Q: What does B3PW91 give for NOV [P21/c] (keeping the NbNO lattice)?
A: The theoretical smallest direct gap is 1.923 eV.

Measurements on unstrained GeO2 (P42/mnm) find a static permittivity of 14.5 (single crystal, in the basal plane, infrared reflectance).
Q: What does r²SCAN give for α-cristobalite germanium(IV) oxide [P41212] (-1.5% (100) biaxial strain, out-of-plane dimension fixed)?
A: The static dielectric constant is 5.5.

Task: estimate the r²SCAN result for B2Ga4PSb5 [P3m1] (remark: without LO-TO splitting).
Answer: highest zone-center phonon 566 cm-1

Q: What does PET-OMAD-S (machine-learned potential) give for SSe2Sn4Te [C2/m] (keeping the Pb4SSe2Te lattice) (remark: without LO-TO splitting)?
A: The highest zone-center phonon is 146 cm-1.

Q: What does HSE06 give for Ta3As5 [Cmcm] (remark: doubtful: this method may have relaxed the cell to another structure than the given one)?
A: The density of states within about 0.4 eV of the Fermi level is 0.421 states/eV per atom.

Task: estimate the SevenNet-0 (machine-learned potential) result for AgBCuGaO4 [I-4].
Answer: highest zone-centre vibration of the computed cell 804.5 cm⁻¹

Q: What does GGA-PBEsol give for chalcopyrite AlGaN2 ((001) biaxial strain, ε = -1.5%)?
A: The volume is 10.8 Å³/atom.

Task: estimate the GGA-PBEsol result for Sr5CaMg2Ag4 [I4/mmm] (on the lattice of BaSr5Mg2Ag4).
Answer: mean distance to the nearest neighbour 3.383 Å and mean distance from the Ca site to its 14 nearest neighbours 3.541 Å

Q: What does r²SCAN give for HfSi4W2Zr [Pm]?
A: The formation energy is -0.44 eV/atom.

Q: What does r²SCAN give for Si7Sn3 [Imm2]?
A: The formation energy is 0.14 eV/atom.

Task: estimate the r²SCAN result for K3AgBr3I [Cm].
Answer: static dielectric constant 5.8

Q: What does GGA-PBEsol give for As4Ca4CdZn [Cm] (remark: doubtful)?
A: The electron effective mass is 0.13 m_e.

Task: estimate the HISS result for CaScLi2Ga2 [P-3m1] (on the lattice of CaScCu2Ga2) (remark: without LO-TO splitting).
Answer: highest zone-center phonon 476 cm-1

Q: What does r²SCAN give for VNi2 [I4/mmm]?
A: The density of states within about 0.4 eV of the Fermi level is 0.674 states/eV per atom and the highest zone-centre vibration of the computed cell is 296.9 cm⁻¹.

Q: What does r²SCAN give for MgInAlTe4 [I-4] (+2% uniaxial strain along [100]) (remark: without LO-TO splitting)?
A: The highest zone-center phonon is 316 cm-1.

When SiTe (amorphous) is measured, the optical gap is 1.24 eV (mobility edge to mobility edge transition, pump-probe reflectivity).
Task: estimate the optB88-vdW result for silicon monotelluride [Cmc21] (remark: doubtful: the gap is so narrow that the bands may be crossed or inverted).
Answer: theoretical band gap 0.11 eV

Task: estimate the MACE-MPA-0 (machine-learned potential) result for Ba2O6SnTa [P4/mmm].
Answer: volume 15.0 Å³/atom

Q: What does MGGAC give for vanadium(IV) selenide [R3m] (P = 4 GPa)?
A: The density of states within about 0.2 eV of the Fermi level is 0.202 states/eV per atom, the mean Fermi velocity is 1.620 10⁵ m/s, the spin polarisation near the Fermi level is -41.05 % and the largest spin moment on one atom is 1.114 μB.

Task: estimate the LDA result for Mg2ZnI6 [C2/m].
Answer: electron effective mass 0.62 m_e

Task: estimate the SevenNet-l3i5 (machine-learned potential) result for Al2AsIn3Sb4 [R3m] (remark: without LO-TO splitting).
Answer: highest zone-center phonon 318 cm-1

Task: estimate the GGA-PBEsol result for BrCl5CsLiTe [P1].
Answer: mean electronic relative permittivity 3.196 and long-wavelength refractive index (mean over directions) 1.788

Q: What does PBEsol+D3(BJ) give for Ca3O4Sr [Pm-3m] ((001) biaxial strain, ε = +3%) (remark: without LO-TO splitting)?
A: The highest zone-center phonon is 432 cm-1.

Task: estimate the HSE06 result for GaMnRu2 [R-3m].
Answer: magnetic moment 0.00 μB/atom

Task: estimate the rVV10 result for CuMnSe2 [P-4m2].
Answer: formation energy -0.24 eV/atom